Ruddlesden–Popper Sr3V2O7 [I4/mmm] was studied in PBE+U, where its volume equals 13.1 Å³/atom.
BaCoMnF₇ [C2, #5] was studied in PBE+U, where its volume equals 13.9 Å³/atom.
VSi₅C₆ [P-4m2, #115] (at 5 GPa) was studied in DFT (PBEsol), where its volume equals 10.3 Å³/atom.
CoPd [P-6m2, #187] was studied in DFT (PBEsol), where its volume equals 12.8 Å³/atom.
Within PET-MAD-S 1.6 (machine-learned potential), wurtzite GaSb [P6₃mc, #186] (started as Cmc21) is found to have a volume of 28.9 Å³/atom.
Within r2SCAN meta-GGA, Sn₂BiTaO₆ [R-3, #148] is found to have a volume of 14.7 Å³/atom.
Within PBE+D3, moissanite-6H (SiC) (started as P63mc) is found to have a volume of 10.4 Å³/atom. Experimentally, SiC (P63mc) has a volume of 10.36 Å³/atom (6-layer polytype, diffraction).
MnCo2Ni [Pmma] (+2% uniaxial strain along [010]) was studied in PET-OMat-S (machine-learned potential), where its volume equals 11.1 Å³/atom.